AgInCl4 [I-4], at 6 GPa | AK13 | orientationally averaged electronic relative permittivity ε_r,∞ 3.160 | directionally averaged long-wavelength refractive index 1.778
MoPd8 [I4/mmm] | PBEsol | lowest optical phonon frequency at Γ (imaginary shown as negative) 118.9 cm^-1
GaBP2 [P3m1], -3% biaxial strain in the (0001) plane | HSE06 | unit cell dimension a 3.400 angstrom | lattice parameter c 11.95 angstrom | mass density 3.956 g/cm^3 | average distance from each atom to its closest neighbor 2.082 angstrom | shortest bond length from P to its first coordination sphere 1.968 angstrom | longest P–neighbour distance in the first coordination sphere 2.343 angstrom
InNiSn [F-43m] | r2SCAN | bulk modulus 96 GPa
Zr4N3 [R-3m] | HSE06 | electronic density of states near the Fermi level (within about 0.2 eV) 0.375 states/eV per atom
Y2N [R-3m] | PET-MAD-S 1.6 (machine-learned potential) | lowest optical phonon frequency at Γ (imaginary shown as negative) 29.67 cm^-1
GaAl2P2As [P3m1], +2.25% biaxial strain in the (0001) plane | M06-SX | calculated energy gap 2.07 eV
MoWSi2C4 [P3m1] | PBEsol | E_f 0.19 eV atom⁻¹
Ni6AlSi [P4/mmm] | PBEsol | E_f -0.49 eV atom⁻¹
CdGa2Se2Te2 [C2] | LDA | cell volume per atom 27.3 Å^3/atom
BaIr2O6 [P-31m] | PBEsol | E_f -1.35 eV atom⁻¹
CuAg3 [Pm-3m] | PBEsol | lowest optical phonon frequency at Γ (imaginary shown as negative) 115.9 cm^-1 | EPC constant λ 0.148 | electron mean free path at 300 K 37.69 nm
BaNiCu [P-6m2] | SG4 | calculated energy gap 0.00 eV
PtAu2 [C2/m], +2.4% uniaxial strain along [100], other dimensions held | HSE06 | electronic density of states near the Fermi level (within about 0.2 eV) 0.348 states/eV per atom | strain energy 6.083 meV atom⁻¹ | σ (uniaxial, tension positive) 4.718 GPa
ordered Cs0.5Rb0.5Au [P4/mmm] | PBEsol | elastic stiffness c13 12.62 GPa | elastic stiffness c33 21.26 GPa | elastic stiffness c44 11.17 GPa | polycrystalline Poisson's ratio ν (Hill average) 0.279 | polycrystalline longitudinal elastic wave velocity v_l 1.895 km s⁻¹ | speed of sound (shear waves, polycrystal) 1.050 km s⁻¹
ordered AlP0.2As0.8 [I-4m2] | GFN1-xTB (tight binding) | lowest optical phonon frequency at Γ (imaginary shown as negative) 54.31 cm^-1
TlCdSbCl6 [P312] | r2SCAN | calculated energy gap 3.33 eV
YZn2Al3 [P6/mmm] | PET-OMAD-S (machine-learned potential) (remark: without LO-TO splitting) | maximum zone-center phonon frequency (no LO-TO splitting) 405 cm^-1
ScMoSnN [P6_3mc] | r2SCAN | cell volume per atom 15.5 Å^3/atom
MnRhPtAl [F-43m] | r2SCAN-L | E_f -0.77 eV atom⁻¹
ditungsten carbide [Pnnm] | HSE06 | cell volume per atom 12.3 Å^3/atom
Hf2TaSe3Te3 [P3m1] | rVV10 | electronic density of states near the Fermi level (within about 0.2 eV) 0.437 states/eV per atom | Hill-averaged shear modulus G_H 21.18 GPa | VRH-averaged elastic modulus E 52.42 GPa | elastic stiffness c11 87.19 GPa | elastic stiffness c12 19.15 GPa | elastic stiffness c13 14.05 GPa
ordered Sr0.5Ba0.5F2 [R-3m] | r2SCAN | calculated direct band gap 7.399 eV
ZnInF6 [R-3], +3.6% shear strain between [0001] and [1-100] | r2SCAN (remark: without LO-TO splitting) | maximum zone-center phonon frequency (no LO-TO splitting) 549 cm^-1
SnZnSe2 [P6_3mc], on the lattice of SnZnS2 | r2SCAN+rVV10 | electronic density of states near the Fermi level (within about 0.2 eV) 0.040 states/eV per atom
ZrNbN2 [Pmma] | r2SCAN+D3(BJ) | calculated energy gap 0.00 eV
tin dioxide [Fddd] | PBEsol | elastic stiffness c44 37.15 GPa | Γ-point frequency of the computational cell's topmost phonon branch 724.3 cm^-1 | polycrystalline Poisson's ratio ν (Hill average) 0.352 | polycrystalline longitudinal elastic wave velocity v_l 6.017 km s⁻¹ | speed of sound (shear waves, polycrystal) 2.875 km s⁻¹ | Debye temperature derived from elastic moduli 401.5 K [experiment: SnO2 (P42/mnm): Poisson's ratio 0.29 (298 K), longitudinal speed of sound 7.05 km/s; SnO2 (rutile, P42/mnm): transverse speed of sound 3.84 km/s, Debye temperature 554.8 K (298 K, from elastic constants, Hill average of measured single-crystal constants)]
MgHg2ZnS4 [R3m] | PBEsol | lowest optical phonon frequency at Γ (imaginary shown as negative) 22.16 cm^-1 | in-plane (⊥ c) lattice thermal conductivity at 300 K 3.031 W/m-K
Cd4SnTe5 [I4/mmm] | PET-OMat-S (machine-learned potential) | lowest optical phonon frequency at Γ (imaginary shown as negative) 20.74 cm^-1
KAsF4 [C2], -0.75% biaxial strain in the (001) plane | r2SCAN | lowest optical phonon frequency at Γ (imaginary shown as negative) 92.02 cm^-1 | orientationally averaged electronic relative permittivity ε_r,∞ 2.151 | directionally averaged long-wavelength refractive index 1.467
bcc barium, +1.5% biaxial strain in the (001) plane | HSE06 | cell volume per atom 67.7 Å^3/atom [experiment: unstrained Ba (Im-3m): volume 63.44 Å³/atom (300 K, diffraction)]
GaAs2 [Pa-3] | PET-OMAD-S (machine-learned potential) | polycrystalline longitudinal elastic wave velocity v_l 4.012 km s⁻¹ | speed of sound (shear waves, polycrystal) 1.964 km s⁻¹ | Debye temperature derived from elastic moduli 241.7 K